{"formula": "ZrMo3C2N2", "sg": "P-3m1", "xc": "PET-OMAD-S (machine-learned potential)", "remark": "without LO-TO splitting", "highest-frequency Γ mode without LO–TO splitting [cm⁻¹]": 703}
{"formula": "ordered Ti₃Ga₀.₅Al₀.₅C", "sg": "#123", "xc": "MACE-MPA-0 (machine-learned potential)", "wavenumber of the lowest-lying optical phonon at the Brillouin zone centre (negative if imaginary) [cm⁻¹]": 125.7}
{"formula": "ZnTe", "sg": "F-43m", "xc": "PBE+D3(BJ)", "theoretical lowest direct band-gap energy E_dir [eV]": 1.277, "measured": "band gap = 2.28 eV (cubic, 300 K, direct)"}
{"formula": "SrV₂P₄O₁₄", "sg": "#2", "case": "+1.5% uniaxial strain along [010], other dimensions held", "xc": "PBEsol", "largest atomic spin magnetic moment [μB]": 1.862, "elastic strain energy [meV/atom]": 1.078, "longitudinal stress in uniaxial tension (+) or compression (−) [GPa]": 2.409}
{"formula": "L12 Pt₃Fe", "xc": "r2SCAN", "remark": "not the ground state", "total magnetic moment per atom [μB per atom]": 1.2, "measured": "Fe0.25Pt0.75 (alloy, Fm-3m): saturation moment per atom = 0.94 μB (4.2 K, magnetization)"}
{"formula": "YScAlInN₄", "sg": "#8", "case": "-2.4% uniaxial strain along [001]", "xc": "r2SCAN", "theoretical VBM–CBM gap [eV]": 1.8}
{"formula": "cubic hafnium oxide", "sg": "#225", "xc": "r2SCAN", "direction-averaged hole mass mh (harmonic mean) [m_0]": 0.710, "modulus of rigidity (Hill average) [GPa]": 125.5, "modulus of elasticity (Hill average) [GPa]": 327.3, "elastic tensor component C11 [GPa]": 610.6, "elastic tensor component C12 [GPa]": 112.5, "measured": "HfO2 (P21/c): shear modulus = 109.2 GPa (powder, sonic resonance at room temperature); HfO2 (monoclinic, P21/c): Young's modulus = 240 GPa (298 K)"}
{"formula": "AlLuTa2O8", "sg": "P2", "xc": "r2SCAN", "formation enthalpy [eV/atom]": -3.3}
{"formula": "zinc-blende boron phosphide", "sg": "#216", "case": "-3% biaxial strain in the (001) plane", "xc": "PBEsol", "volume [Å3/atom]": 11, "measured": "unstrained BP (F-43m): volume = 11.77 Å³/atom (diffraction)"}
{"formula": "ordered GeSe₀.₂₅Te₀.₇₅", "sg": "#12", "xc": "r2SCAN", "volume [Å3/atom]": 25}
{"formula": "NbAl₂", "sg": "#139", "xc": "PBE", "density of states within about 0.2 eV of the Fermi energy [states/eV per atom]": 0.712, "average band velocity magnitude at EF [10⁵ m/s]": 4.516}
{"formula": "ferroelectric LiNbO3", "sg": "R3c", "xc": "PBEsol", "wavenumber of the lowest-lying optical phonon at the Brillouin zone centre (negative if imaginary) [cm⁻¹]": 148.2}